Ba3Ir(CN)3 (space group P63/m) by HSE06 hybrid DFT -> calculated energy gap 1.1 eV
NaAgCl4 (space group P21/c) by HSE06 hybrid DFT -> calculated energy gap 1.9 eV
ZnAlSbTe (space group R3m, rhombohedral) by G0W0 with spin-orbit coupling -> calculated energy gap 2.1 eV
BaLaAuS3 (space group Cmcm, orthorhombic) by G0W0 with spin-orbit coupling -> calculated energy gap 2.8 eV
Sc2Ti2O7 (space group C2/m) by HSE06 hybrid DFT -> calculated energy gap 5.4 eV
spinel MgCr2O4 by HSE06 hybrid DFT -> calculated energy gap 4.8 eV; vs lab value: MgCr2O4 (Fd-3m): band gap = 2.98 eV (nanostructure)
Cd4ZnSe5 (space group R3m, rhombohedral) by HSE06 hybrid DFT -> calculated energy gap 1.5 eV
SrErF5 (space group C2/c) by HSE06 hybrid DFT (remark: 4f levels left out) -> calculated energy gap 9.6 eV
CaY3 (space group P-6m2, hexagonal) by r²SCAN+rVV10 -> calculated energy gap 0.0 eV
CrSeCl (space group Pmmn, orthorhombic) by HSE06 hybrid DFT -> calculated energy gap 1.1 eV
Zn11GeMo12O48 (space group C2, monoclinic) by r²SCANh -> calculated energy gap 1.1 eV
LiYbO2 (space group I41/amd, tetragonal) by HSE06 hybrid DFT -> calculated energy gap 4.8 eV